Computed values

1. PtCoBaP2 [I-4m2]: HSE06 (remark: without LO-TO splitting) top optical phonon 316 cm-1
2. Lu2Ba3S6 [I4/mmm]: r2SCAN-L calculated band gap 1.74 eV
3. AlGaMg6 [Amm2]: OFR2 (remark: doubtful) density of states within about 0.2 eV of the Fermi level 0.465 states/eV per atom
4. enargite-type Cu3PS4, +0.8% isotropic strain within the (001) plane: PBEsol (remark: doubtful) static permittivity 11.5
5. MgCu2SiTe4 [I-42m]: PBEsol (remark: without LO-TO splitting) top optical phonon 352 cm-1
6. MgZnO2 [P3m1], +3% uniaxial strain along [0001]: vdW-DF-cx energy relative to the unstrained cell 3.412 meV/atom, uniaxial stress, positive in tension 2.992 GPa
7. CuAsS [P-3m1], at the lattice parameters of CuAsSe: LDA calculated band gap 0.00 eV
8. In2Al2PSbAs2 [Pm]: HSE06 energy of formation -0.40 eV/atom
9. MgSe [P42/mnm], shear strain of +3.38% between the [001] and [110] directions: HSE06 calculated band gap 3.63 eV; vs lab value: unstrained MgSe (zincblende, F-43m): band gap = 4.0 eV
10. Ga5InP4As2 [P3m1]: r2SCAN50 calculated band gap 3.55 eV
11. Al4Ga2AsSb5 [P3m1]: mBEEF hole mass (harmonic mean over directions) 0.146 m_e
12. ZnSeF [C2]: HSE06 calculated smallest direct gap 2.975 eV
13. WTiV2S8 [Pmm2]: HISS net moment 0.17 μB/atom
14. AgAcOSe [P4/nmm], +1.5% isotropic strain within the (110) plane: r2SCAN+D3(BJ) volume 21.4 Å³/atom
15. NaAlS2 [C2/c]: MS2 mean electron mass 0.32 m_e
16. CuNb2C [R-3m]: r2SCAN volume 13.9 Å³/atom
17. InNi3 [I4/mmm]: PET-OMat-S (machine-learned potential) energy of formation -0.05 eV/atom; vs lab value: InNi3 (P63/mmc): formation enthalpy = -47.1 kJ/mol (at 298 K)
18. RhTiP [F-43m]: vdW-DF energy of formation -0.94 eV/atom
19. HgSiF6 [R-3]: r2SCAN lowest optical phonon at the zone centre (negative if imaginary) 113.4 cm⁻¹
20. beta-SrCN2, pressure: 6 GPa: rev-vdW-DF2 mean electron mass 0.57 m_e
21. SnS2 [Pnnm]: HSE06 calculated band gap 0.58 eV; vs lab value: SnS2 (P-3m1): band gap = 2.2 eV (n-type)
22. InPt4Ba [F-43m]: PBEsol Poisson's ratio (Hill average) 0.356, longitudinal speed of sound in a polycrystal 3.748 km/s, transverse speed of sound in a polycrystal 1.774 km/s, elastic Debye temperature 221.9 K
23. Ag8B3C [Pm-3m]: PET-OMAD-S (machine-learned potential) bulk modulus 136 GPa
24. GaAlN2 [P3m1], 2/2 SL: AM05 volume 10.9 Å³/atom